{"formula": "fct iron platinum", "xc": "r2SCAN+D3", "unit cell dimension a [Å]": 2.720, "lattice parameter c [Å]": 3.710, "measured": "a = 2.722, c = 3.7 Å"}
{"formula": "tetragonal spinel trimanganese tetroxide", "xc": "revPBE", "m_spin(Mn) [μ_B]": 3.82, "measured": "ordered moment = 3.05 μB (hausmannite, for Mn, 29 K, octahedral B site)"}
{"formula": "cubic BAs", "sg": "F-43m", "xc": "HSE06", "E_f [eV atom⁻¹]": -0.11}
{"formula": "rhombohedral Bi", "sg": "R-3m", "xc": "r2SCAN0, Reuss's bound, as under hydrostatic pressure", "bulk elastic modulus [GPa]": 21, "measured": "bulk modulus = 31.5 GPa (300 K)"}
{"formula": "magnetite (ferrosoferric oxide)", "xc": "PBE+D3", "remark": "D3 may have made this false", "computed E_g [eV]": 0.00}
{"formula": "zinc-blende GaAs", "sg": "F-43m", "xc": "PBE0", "remark": "of the electrons alone, at long wavelengths", "RI": 3.27, "Δn": 0.000, "measured": "refractive index = 3.3 (zincblende, 300 K)"}
{"formula": "NaCaB5O6(OH)6·5H2O", "sg": "No. 2", "xc": "PBEsol", "elastic stiffness c33 [GPa]": 73.1, "elastic stiffness c44 [GPa]": 21.7, "elastic stiffness c66 [GPa]": 19.9}
{"formula": "antifluorite dimagnesium germanide", "xc": "OFR2", "effective isotropic shear modulus μ [GPa]": 49.5, "Young's modulus of a randomly oriented polycrystal [GPa]": 114, "Poisson coefficient ν in the isotropic approximation": 0.157, "elastic stiffness c11 [GPa]": 123, "elastic stiffness c12 [GPa]": 22.0, "elastic stiffness c13 [GPa]": 22.0, "measured": "shear modulus = 46.9 GPa (single crystal, isotropic average of measured single-crystal elastic constants), C11 = 117.9 GPa, C12 = 23 GPa (single crystal, 298 K, adiabatic)"}